First-principles data

| Crystal | Symmetry | Case | Theory | Remark | V/N [Å^3/atom] | lab value |
|---|---|---|---|---|---|---|
| orthorhombic CH2ClI | Pna2_1 | ε_biax = +0.5% in the (001) plane | HSE06+D3(BJ) | - | 20 | unstrained CH2ClI (Pna21): volume = 20.71 Å³/atom (180 K, diffraction) |
| CdZnTe2 | Pmm2 | - | PET-OMat-S (machine-learned potential) | - | 33 | - |
| rhombohedral Bi4Se3 | R-3m | - | DFT-PBEsol | - | 30 | volume = 30.08 Å³/atom (diffraction) |
| cubic cadmium monoxide (CdO) | Fm-3m | ε_biax = -2% in the (001) plane | DFT-HSE06 | - | 13 | unstrained CdO (Fm-3m): volume = 12.94 Å³/atom (diffraction) |
| tetragonal ordered Hf0.5Zr0.5NiSi2 | P4mm | - | DFT-r2SCAN | - | 15 | - |
| monoclinic V2FeCo3 | C2 | ε_biax = +3% in the (001) plane | DFT-PBEsol | - | 11 | - |
| triclinic CuMoSe4 | P-1 | P-1 ordering, 67% unlike pairs | DFT-PBEsol | doubtful: a label or description may not fit the structure that was computed | 19 | - |
| ZnAs2Te | R3m | - | HSE06+D3 | - | 25 | - |
| cubic VGaF3 | Pm-3m | - | DFT-r2SCAN | - | 14 | - |
| MnB4 | Pnnm | -1.5% uniaxial strain along [001] | DFT-PBEsol | - | 7 | unstrained MnB4 (C2/m): volume = 7.33 Å³/atom (diffraction) |
| orthorhombic Sc6S2OSe6 | Imm2 | - | DFT-HSE06 | - | 32 | - |
| C28H24N2O4S4 | P-1 | at 0.5 GPa | rVV10 | doubtful: the cell isn't fully relaxed | 10 | C28H24N2O4S4 (P-1) at ambient pressure: volume = 10.78 Å³/atom (296 K, diffraction) |
| rhombohedral ZrCo5Al2 | R-3m | - | HISS | doubtful: the run may have ended in a false, metastable or unconverged electronic or spin state | 14 | - |
| rhombohedral rhenium triboride (ReB3) | R-3m | - | DFT-PBEsol | - | 9 | - |
| rhombohedral KNaLiCu3P2 | R3m | - | DFT-PBEsol | - | 18 | - |
| monoclinic CrAsS2 | C2/m | - | HSE12s | - | 19 | - |
| ZrTiFe2Ir2Ga2 | I-4 | - | DFT-PBEsol | - | 14 | - |
| tetragonal Al4SnSb2Se | I-42m | - | MACE-MPA-0 (machine-learned potential) | - | 29 | - |
| rhombohedral ordered Cd0.2Hg0.4Zn0.4S | R3m | P = 2 GPa | PET-OMAD-S (machine-learned potential) | - | 22 | - |
| Cu2CoAl3 | P4/mmm | - | PET-OMat-S (machine-learned potential) | - | 13 | - |
| orthorhombic Sn3GeO | Cmcm | - | DFT-PBEsol | - | 21 | - |
| cubic KBiHfTiO6 | F-43m | - | MACE-MPA-0 (machine-learned potential) | - | 13 | - |
| TaHf7N4 | P3m1 | -1.6% biaxial strain in the (0001) plane | DFT-r2SCAN | - | 15 | - |
| tetragonal MgSnBi2 | P4/mmm | - | DFT-r2SCAN | - | 28 | - |
| CO2-III | Cmce | -2.4% uniaxial strain along [100] | rev-vdW-DF2 | - | 14 | unstrained CO2 (Pa-3): volume = 14.82 Å³/atom (150 K, diffraction) |
| rhombohedral Sc2SeTe2 | R-3m | ε_biax = +2.4% in the (0001) plane | rVV10 | - | 29 | - |
| cubic double perovskite ScPb2TaO6 | - | P = 12 GPa | DFT-HSE06 | - | 13 | - |
| tetragonal CuTa2Sb3 | P-4m2 | - | DFT-PBEsol | - | 19 | - |
| orthorhombic elemental fluorine (F) | Cmce | - | HSE06+D3 | - | 16 | - |
| tetragonal ordered Cd0.8Zn0.2Se | I-4 | - | DFT-HSE06 | - | 28 | - |
| trigonal Ti5Cu3Pt2 | P3m1 | - | DFT-PBEsol | - | 15 | - |
| rhombohedral ordered Mg0.25Cd0.25Zn0.5O | R3m | ε_biax = +2% in the (11-20) plane | DFT (LDA) | - | 13 | - |